DFT results

- tantalum phosphide (TaP) (P6̄m2): GGA-PBEsol density of states within about 0.2 eV of the Fermi level 0.145 states/eV per atom, Drude plasma energy (mean over directions) 2.152 eV, Drude plasma energy (along c) 2.545 eV, resistivity times mean free path, ρλ (mean over directions) 49.63 10⁻¹⁶ Ω m², resistivity times mean free path, ρλ (in the basal plane) 58.03 10⁻¹⁶ Ω m², resistivity times mean free path, ρλ (along c) 38.48 10⁻¹⁶ Ω m²
- ordered Mg₀.₅Zn₀.₅O (P3m1), biaxially strained by -1.5% in the (0001) plane: GGA-PBE energy relative to the unstrained cell 4.107 meV/atom, mean in-plane stress, positive in tension -3.163 GPa
- MgZnGe₂O₆ (R3), -0.8% strain applied along the [0001] axis: SevenNet-0 (machine-learned potential) energy relative to the unstrained cell 0.448 meV/atom, uniaxial stress, positive in tension -1.749 GPa
- Hf₂ZrS₆ (R3̄), biaxially strained by +2% in the (0001) plane: SevenNet-0+D3(BJ) (machine-learned potential) energy relative to the unstrained cell 8.260 meV/atom, mean in-plane stress, positive in tension 3.018 GPa
- 3C-silicon carbide (F4̄3m): PBE0@PBE calculated smallest direct gap 6.418 eV; vs experiment: smallest direct gap = 6.0 eV (3C, 298 K)
- willemite-II silicon nitride (I4̄3d), biaxially strained by -1.2% in the (111) plane: GGA-PBEsol (remark: doubtful) hole mass (harmonic mean over directions) 1.287 m_e
- ZrSiN₂O (Cc): SevenNet-l3i5 (machine-learned potential) shear modulus (Hill average) 44.41 GPa, Young's modulus (Hill average) 120.4 GPa, Poisson's ratio (Hill average) 0.356, longitudinal speed of sound in a polycrystal 7.593 km/s, transverse speed of sound in a polycrystal 3.591 km/s, elastic Debye temperature 479.9 K
- CdCl2-type manganese(II) chloride: PBE+U (remark: not the ground state) largest spin moment on one atom 4.671 μB
- tetragonal strontium nickel tungstate: LDA density 7.311 g/cm³, mean distance to the nearest neighbour 2.050 Å, lattice constant a 5.456 Å, lattice constant c 7.839 Å, mean distance from the Ni site to its 6 nearest neighbours 1.993 Å; vs experiment: a = 5.56, c = 7.917 Å (300 K, neutron powder diffraction); Sr2NiWO6 (tetragonal double perovskite, I4/m): density = 6.97 g/cm³ (powder, nanostructure, 292 K, X-ray density, nanocrystalline, 49 nm crystallites, XRD Rietveld refinement)
- CuAlNCl (R3m): GGA-PBEsol formation energy -0.05 eV per atom
- Pt₆CoNiSi₈ (Cm), biaxially strained by +1% in the (001) plane: GGA-PBEsol volume 14.2 Å³ per atom
- CeLiBi (F4̄3m): GGA-PBE density 7.419 g/cm³, mean distance to the nearest neighbour 2.958 Å, lattice constant a 6.831 Å, mean distance from the Li site to its 8 nearest neighbours 2.958 Å
- TiMoCo₄ (P6̄m2), applied [0001]–[11̄00] shear of +1.2%: SevenNet-l3i5 (machine-learned potential) energy relative to the unstrained cell 0.237 meV/atom, shear stress 0.521 GPa
- Cs₃Bi₂ (C2/c), +1% strain applied along the [100] axis: PW91 density of states within about 0.2 eV of the Fermi level 1.182 states/eV per atom
- C54-titanium disilicide, -1% strain applied along the [001] axis: LDA density of states within about 0.2 eV of the Fermi level 0.355 states/eV per atom
- ditantalum silicide (Ta₂Si) (I4/mcm): optB88-vdW density of states within about 0.2 eV of the Fermi level 0.570 states/eV per atom
- Ir₂Co₃Ni (C2/m), -1.2% strain applied along the [001] axis: GGA-PBE density of states within about 0.2 eV of the Fermi level 1.283 states/eV per atom, spin polarisation near the Fermi level -16.95 %, largest spin moment on one atom 1.596 μB
- NbV₄Si₃ (I4/mcm): r²SCAN lattice constant a 9.497 Å, lattice constant c 4.820 Å, density 5.819 g/cm³, mean distance to the nearest neighbour 2.453 Å, shortest distance from V to its first shell of neighbours 2.467 Å, longest distance from V to its first shell of neighbours 3.147 Å
- cubic barium metaplumbate: GGA-PBEsol volume 15.7 Å³ per atom; vs experiment: BaPbO3 (C2/m): volume = 15.47 Å³/atom (diffraction)
- Hf₂NbNiSi₄ (Pm): r²SCAN calculated band gap 0.00 eV
- Ho₅CoPb₃ (P6₃/mcm): GGA-PBE lattice constant a 9.161 Å, lattice constant c 6.623 Å
- HfTi2VO8 (P-4m2), +1.2% biaxial strain in the (001) plane: PET-OMat-S (machine-learned potential) energy relative to the unstrained cell 2.721 meV/atom, mean in-plane stress, positive in tension 2.912 GPa
- K₃As₅O₉ (P31m): GGA-PBEsol (remark: doubtful) hole mass (harmonic mean over directions) 2.006 m_e
- AgInAsCl (I2₁2₁2₁): GGA-PBEsol formation energy -0.23 eV per atom
- La₂NiZnSb₄ (P4̄m2), at 2 gigapascals: GGA-PBEsol density of states within about 0.2 eV of the Fermi level 0.307 states/eV per atom
- ordered Ga₀.₅Al₀.₅As (P3m1), biaxially strained by +1% in the (0001) plane: mBJ calculated band gap 1.45 eV
- In₂GaAlO₆ (Cm), biaxially strained by +1% in the (001) plane: GGA-PBEsol calculated smallest direct gap 1.514 eV
- HfTi₃Si₂Ge₂ (Pmm2): SCAN (remark: doubtful: it includes the strain energy of another functional's geometry) formation energy -0.50 eV per atom
- WAg (Cmmm): LDA volume 15.7 Å³ per atom
- magnesium germanium nitride (MgGeN₂) (P3m1), biaxially strained by -0.5% in the (0001) plane: GGA-PBE energy relative to the unstrained cell 0.667 meV/atom, mean in-plane stress, positive in tension -1.525 GPa
- Sn₃ZnO₄ (Pmm2), Pmm2-ordered, unlike-pair fraction 45%: B3LYP calculated band gap 1.74 eV
- Ga4TeSe3 (P3m1): rev-vdW-DF2 calculated band gap 0.17 eV